Ti2Pt3 (Immm)
functional: DFT (PBEsol)
volume per atom: 15.0 Å3/atom

CaZrTeO<sub>6</sub> (P312, trigonal)
functional: r2SCAN meta-GGA
volume per atom: 13.7 Å3/atom

Sn<sub>2</sub>PtSe<sub>6</sub> (C2/m, monoclinic), (001) plane strained biaxially by +2%
functional: rev-vdW-DF2
volume per atom: 24.8 Å3/atom

rock-salt indium nitride
functional: r2SCAN meta-GGA
volume per atom: 12.7 Å3/atom
measured: InN (P63mc): volume 15.39 Å³/atom (diffraction)

Nb<sub>8</sub>Re (I4/mmm, tetragonal)
functional: GFN1-xTB (tight binding)
volume per atom: 18.4 Å3/atom

In3Al4As4Sb3 (R3m)
functional: r2SCAN meta-GGA
volume per atom: 28.0 Å3/atom

V<sub>3</sub>SnO<sub>8</sub> (P2, monoclinic), (100) plane strained biaxially by +2.25%
functional: MACE-MPA-0 (machine-learned potential)
volume per atom: 11.0 Å3/atom

C<sub>16</sub>H<sub>10</sub>ZnN<sub>4</sub>S<sub>4</sub> (C2, monoclinic)
functional: MACE-MPA-0+D3(BJ) (machine-learned potential)
remark: doubtful: it relaxed to a cell whose proportions differ from the given one's by over 8%
volume per atom: 12.4 Å3/atom